Simulation summary

[HLE16] BiSrCs (space group P4/nmm, #129), at 3 GPa: calculated lowest direct band-gap energy E_dir = 2.064 eV
[PBEsol] Cs₂PoI₆ (space group Fm3̄m, #225), +3% biaxial strain in the (110) plane: calculated lowest direct band-gap energy E_dir = 1.611 eV
[HSE06] Ta3NbO6 (space group P-1): calculated lowest direct band-gap energy E_dir = 1.015 eV
[WC] HP3-SiS₂, at 3 GPa: calculated lowest direct band-gap energy E_dir = 2.786 eV
[HSE06+D3(BJ)] C₁₂F₈N₄S₂ (space group C2/m, #12), at 1.5 GPa: calculated lowest direct band-gap energy E_dir = 1.367 eV
[LDA] BeCd₃S₄ (space group R3̄m, #166) (remark: doubtful: the gap is so narrow that the bands may be crossed or inverted): calculated lowest direct band-gap energy E_dir = 0.242 eV
[GLLB-SC] ordered W₀.₅Mo₀.₅S₁.₂₅Te₀.₇₅ (space group P3m1, #156), -0.8% uniaxial strain along [11-20] (remark: doubtful: the gap is so narrow that the bands may be crossed or inverted): calculated lowest direct band-gap energy E_dir = 0.666 eV
[HSEsol] Hf₂Te₃SCl₄ (space group Cm, #8): calculated lowest direct band-gap energy E_dir = 1.571 eV
[CAM-B3LYP] Al2Ga2Sb3As (space group P3m1): calculated lowest direct band-gap energy E_dir = 3.092 eV, median photon energy of the optical transitions = 6.678 eV
[PBEsol] Mg₂TeO₅ (space group C2/c, #15): calculated lowest direct band-gap energy E_dir = 2.516 eV
[HSE06+D3(BJ)] La₂SeO₅ (space group Aem2, #39): calculated lowest direct band-gap energy E_dir = 4.915 eV
[HSE06+D3(BJ)] C₃₆H₃₀N₄ (space group P1̄, #2), at 2 GPa: calculated lowest direct band-gap energy E_dir = 1.266 eV
[PBEsol] HgZnCd₄Se₆ (space group P1, #1): calculated lowest direct band-gap energy E_dir = 0.266 eV
[evGW0@r2SCAN] ordered Mg₀.₂₅Zn₀.₇₅S₀.₇₅Se₀.₂₅ (space group Cm, #8): calculated lowest direct band-gap energy E_dir = 3.750 eV
[GLLB-SC] beta-quartz SiO₂: calculated lowest direct band-gap energy E_dir = 9.997 eV; vs experiment: SiO2 (P42/mnm): optical gap = 8.75 eV (single crystal, 290 K, optical absorption threshold)
[HSE06] ScHfTaO6 (space group P-31c), -2.25% biaxial strain in the (0001) plane: calculated lowest direct band-gap energy E_dir = 5.466 eV, energy relative to the unstrained structure = 16.23 meV/atom, direction-averaged in-plane stress σip (positive for tension) = -9.789 GPa